With PBEsol, we obtain for the (215) surface of V2Mo3H (I-4m2) a surface formation energy of 3.08 J/m^2.
Calculations on HfPt₃Cu₂Be₁₂ (Imm2) with PBEsol yield an atomic volume of 9.9 Å³ per atom.
With the Boltzmann equation for a metal (r2SCAN, scaled by Ziman's formula, with PBEsol's spin-orbit correction), we obtain for Ac₂MgIn (Fm3̄m) (spin-orbit: if heavy) a ρph(77 K) from Ziman's formula (r2SCAN, with any SOC correction) of 20.52 uOhm cm.
Calculations on NaTlS (Pnma) with r2SCAN yield a shear modulus of 10 GPa and an E of 27 GPa.
Calculations on Cs2Te2S (Pnma) with r2SCAN+rVV10 yield a ΔEf of -0.97 eV atom⁻¹.
Calculations on Th₃PaC₄ (R3̄m) with r2SCAN yield a theoretical density of 10.86 g cm⁻³, an energy above the convex hull of competing phases of -4 meV per atom, a cohesive energy of 7.30 eV atom⁻¹ and a DOS at EF of 0.32 per eV per atom.
Calculations on Mg₆Zr₂Zn (I4/mmm) (spin-orbit: if heavy) with isotropic Eliashberg theory in r2SCAN yield an isotropic Migdal–Eliashberg critical temperature of 1.3 K.
With perturbation theory (r2SCAN), we obtain for CsNa₃Ga₄Sb₁₆ (Pm) (temperature: 600, bands: hse06, carriers: electrons, doping: 19) an ε_inf specified in the AMSET settings of 13.3.
As measured, SiC (α) has an electronic permittivity of 6.7 (from n squared). Calculations on 10H-SiC (P3m1) with r2SCANh yield a high-frequency dielectric constant of 6.38, a lowest zone-center optical phonon frequency of 95 cm⁻¹ and a maximum zone-center phonon frequency with LO-TO splitting of 995 cm⁻¹.
Calculations on GaGe2Si2As (P3m1) (temperature: 300) with r2SCAN yield a phonon thermal conductivity κph in the direction where it is highest, from the Boltzmann equation with r2SCAN at 300 K of 56.01 W/(m·K), an isotopically pure average lattice thermal conductivity at 300 K (r2SCAN, BTE) of 59.57 W/(m·K), a four-phonon scattering rate of heat-carrying phonons normalized to their total rate at 300 K (Boltzmann equation, r2SCAN functional) of 9.0 %, a mean free path above which phonons carry half of the heat at 300 K (Boltzmann transport, r²SCAN) of 240.7 nm, a r2SCAN phonon thermal conductivity in the a direction at 300 K from Boltzmann transport theory of 56.01 W/(m·K) and a component of the lattice thermal conductivity tensor along b at 300 K (DFT-r2SCAN, BTE) of 56.01 W/(m·K).
Calculations on Mg3Bi2 (I-42d) (temperature: 900, bands: hse06, carriers: holes, doping: 19) with perturbation theory (r2SCAN) yield an ε_inf specified in the AMSET settings of 10.8.
Calculations on a (010)-oriented surface of Cd₄InGaAs₂S₄ (Cm) with r2SCAN+rVV10 yield an ionization potential (IP) of 5.78 eV.
With HSE06, we obtain for Be5Si2N6 (C2) a ΔEf of -1.21 eV atom⁻¹.
As measured, GaTe0.5Se0.5 (alloy, monoclinic, C2/m) has a band gap of 1.8 eV (nanostructure, photoluminescence). With HSE06, we obtain for ordered GaTe₀.₅Se₀.₅ (P6₃mc) a theoretical Eg^dir of 1.24 eV and a theoretical SOC-corrected band gap of 1.15 eV.
With r2SCAN, we obtain for Sc₂ZnGa₃Al₉Si (Pmmm) a ΔEf of -0.19 eV atom⁻¹.
Calculations on Sc3Al4Se (P4/mmm) with r2SCAN yield a magnetic moment of 0.00 μB per atom.